Simulation summary

Q: What does r²SCAN+rVV10 give for monoclinic TaCl4 [C2/m]?
A: The magnetic moment is 0.00 μB/atom.

Task: estimate the r²SCAN+rVV10 result for vaterite-type DyBO3 [C2/c].
Answer: volume 10.8 Å³/atom

Q: What does r2SCAN give for tetragonal NaMn2SbTe [P4mm]?
A: The density is 4.33 g/cm³, the energy above competing phases is 21 meV/atom and the cohesive energy is 3.02 eV/atom.

Task: estimate the the learned potential PET-OMATPES, at its own relaxed structure and not DFT's result for hexagonal VPtAl [P63/mmc].
Answer: volume in a learned potential, at its own relaxed structure 14.47 Å³ per atom, formation energy in a learned potential, at its own relaxed structures -0.723 eV per atom and energy above rivals in a learned potential, at its own relaxed structures 100 meV per atom

Task: estimate the r²SCAN+rVV10 result for Mg5O3(TeO3)2 [R32].
Answer: density 4.13 g/cm³, energy above competing phases 97 meV/atom and cohesive energy 4.76 eV/atom

Task: estimate the PBEsol result for cubic La3AlO [Pm-3m].
Answer: volume 24.5 Å³/atom

Task: estimate the r2SCAN result for LiLaB2O5 [C2].
Answer: calculated band gap 5.30 eV

Task: estimate the HSE06 result for Ba3La4O9 [R3].
Answer: calculated band gap 4.60 eV

Task: estimate the PBEsol+DMFT at 600 K with J = 1.1 eV and a fixed double counting, paramagnetic result for CaCu5-type LaCo5 [P6/mmm] (j: 1.1, double counting: fixed, kelvin: 600).
Answer: paramagnet's gap by DMFT 0.0 eV, mass enhancement by DMFT 3.1, electronic heat capacity coefficient γ by DMFT, per formula unit 140.2 mJ/(mol K²), paramagnet's largest lasting local moment along one axis by DMFT 1.1 μB and largest instantaneous local moment along one axis by DMFT 1.73 μB

Task: estimate the r²SCAN+rVV10 result for PbBiO2Cl [I4mm].
Answer: formation energy -1.48 eV/atom

Q: What does r²SCAN+D4 give for monoclinic PBr4 [Cm]?
A: The density is 3.34 g/cm³.

Task: estimate the PBEsol result for Li2CrO4 [Fd-3m].
Answer: density 3.19 g/cm³
Experiment gives Li2CrO4 (phenacite structure, R-3) a density of 2.426 g/cm³.

Task: estimate the r²SCAN+D4 result for monoclinic CuTeSeCl [P21/c].
Answer: volume 25.3 Å³/atom

Q: What does r²SCAN+U give for monoclinic Yb6Ni3Al7O24 [C2/c] (remark: the magnetic order is undecided)?
A: The magnetic moment is 0.03 μB/atom.

Task: estimate the HSE06 result for Li2BeCO4 [I-4].
Answer: calculated band gap 9.08 eV

Q: What does rev-vdW-DF2 give for triclinic (CH5N)(S6)2 [P1]?
A: The magnetic moment is 0.00 μB/atom.

Task: estimate the r²SCAN+U result for monoclinic Li2FeSiO4 [Pc].
Answer: volume 10.4 Å³/atom
In the lab, Li2FeSiO4 (Pmn21) shows a volume of 10.44 Å³/atom (diffraction).

Q: What does r2SCAN give for Rb2La2Ti3O10 [I4/mmm]?
A: The magnetic moment is 0.00 μB/atom.

Q: What does r²SCAN+rVV10 give for rhombohedral RePN4 [R-3m]?
A: The formation energy is -0.02 eV/atom.

Q: What does r2SCAN give for tetragonal V2Ru4SiAs [P4/mmm]?
A: The formation energy is -0.43 eV/atom.

Q: What does r²SCAN+U+rVV10 give for orthorhombic FeTe [Cmme]?
A: The largest atomic moment is 3.30 μB, the magnetisation is 0.00 T and the lead of parallel spins over the best other order is -195.1 meV per magnetic atom.
Measurements on FeTe (P4/nmm) find an ordered moment of 2.3 μB (for Fe, approximate).

Q: What does r2SCAN give for orthorhombic Hf2Ga3 [Fdd2]?
A: The volume is 17.4 Å³/atom.
Measurements on Hf2Ga3 (Fdd2) find a volume of 17.53 Å³/atom (diffraction).

Task: estimate the r²SCAN+U result for monoclinic CrVCl4 [C2/c].
Answer: formation energy -1.48 eV/atom

Task: estimate the r2SCAN result for Chevrel-phase Mo3Se4.
Answer: formation energy -0.60 eV/atom

Q: What does r2SCAN give for monoclinic MgWO2(O2)2 [C2]?
A: The density is 3.22 g/cm³, the energy above competing phases is 390 meV/atom and the cohesive energy is 4.95 eV/atom.

Task: estimate the r²SCAN+U result for monoclinic SrCdFe2O5 [Cc].
Answer: largest atomic moment 3.88 μB, magnetisation 0.00 T and lead of parallel spins over the best other order -226 meV per magnetic atom

Q: What does PBE0 give for RbAgF4 [I4/mcm]?
A: The magnetic moment is 0.00 μB/atom.

Task: estimate the r²SCAN+U result for olivine LiFePO4.
Answer: density 3.60 g/cm³ and energy above competing phases -15 meV/atom
As measured, LiFePO4 (Pnma) has a density of 3.58 g/cm³ (triphyline, Fe end member, specific gravity).

Task: estimate the PBE result for V5Re2B8 [Immm].
Answer: density 8.72 g/cm³, energy above competing phases 14 meV/atom and states at Fermi level 0.41 per eV per atom

Q: What does HSEsol give for BaAl2Se4 [P4/nbm]?
A: The volume is 28.0 Å³/atom.

Task: estimate the HSE06 result for LuAcWO6 [P6322].
Answer: calculated least direct gap 4.66 eV

Task: estimate the anisotropic Eliashberg theory in PBEsol result for Ir2Pt7B [P-6m2].
Answer: superconducting temperature by anisotropic Eliashberg theory 0.9 K